Calculated properties

| Compound | Symmetry | Case | Method | Remark | Result | measured |
|---|---|---|---|---|---|---|
| Cr5NiTe8 (chromium nickel telluride) | P2/m | ε_biax = -1.5% in the (001) plane | SOGGA11 | - | density of states within about 0.4 eV of the Fermi level 0.537 states/eV per atom; spin polarisation near the Fermi level 34.90 %; largest spin moment on one atom 2.883 μB | - |
| Cs2SnF2I4 | I4/mmm | - | PBEsol | - | theoretical band gap 1.2 eV | - |
| MnCoPd2Ni2 intermetallic | P2/m | -1.5% uniaxial strain parallel to [010] | HSE06 | doubtful: the cell isn't fully relaxed | density of states within about 0.2 eV of the Fermi level 0.311 states/eV per atom; spin polarisation near the Fermi level -38.82 %; largest spin moment on one atom 4.148 μB; energy relative to the unstrained cell 31.51 meV/atom; uniaxial stress, positive in tension -2.712 GPa | - |
| YZnIn intermetallic | Imm2 | - | r²SCAN | - | density 6.560 g/cm³; mean distance to the nearest neighbour 2.813 Å; lattice constant a 4.619 Å; lattice constant b 7.277 Å; lattice constant c 8.107 Å; mean distance from the In site to its 3 nearest neighbours 2.721 Å | - |
| C4H5N3O2 | P1 | at p = 6 GPa | r2SCAN+D3(BJ) | doubtful: two programs disagree under rVV10 | lattice constant c 6.041 Å | C4H5N3O2 (P1): a = 3.898, b = 5.723, c = 6.267 Å (single crystal, 104.8 K, single-crystal X-ray diffraction, on the paper's own axes) |
| YPd2Zn3 | P6/mmm | - | PET-OMAD-S (machine-learned potential) | - | bulk modulus 116 GPa | - |
| V7Rh intermetallic | Im-3m | - | r2SCAN+SOC | - | volume 13 Å³/atom | - |
| Cu3AgCd2Si2S4Te4 | C2 | - | r2SCAN+D4 | - | theoretical smallest direct gap 0.591 eV | - |
| Sc3TaCo4 intermetallic | P4/mmm | ε_biax = +2% in the (001) plane | PBEsol | - | volume 15 Å³/atom | - |
| SrPtPb intermetallic | P2_13 | ε_biax = +3% in the (001) plane | rSCAN | - | density of states within about 0.4 eV of the Fermi level 0.481 states/eV per atom | - |
| GaSb2Se | C2/m | - | PBEsol | - | volume 30 Å³/atom | - |
| In4Al2P5As | P3m1 | ε_biax = -0.8% in the (0001) plane | PBEsol | - | hole mass (harmonic mean over directions) 0.213 m_e; energy relative to the unstrained cell 1.399 meV/atom; mean in-plane stress, positive in tension -1.166 GPa | - |
| Sr2Si3 (strontium silicide) | Cmcm | ε_biax = +2.4% in the (001) plane | PET-OMat-S (machine-learned potential) | - | energy relative to the unstrained cell 6.206 meV/atom; mean in-plane stress, positive in tension 1.651 GPa | - |
| Cr2Pd2AgAu3 intermetallic | Fmmm | - | r2SCAN+rVV10 | - | formation energy -0.1 eV/atom | - |
| ordered Ba2NBr0.5I0.5 | R-3m | - | r2SCAN-L | - | electron effective mass 0.60 m_e | - |
| PbBiPO6 | P312 | - | HSE06 | - | theoretical smallest direct gap 2.586 eV; hole mass (harmonic mean over directions) 0.667 m_e | - |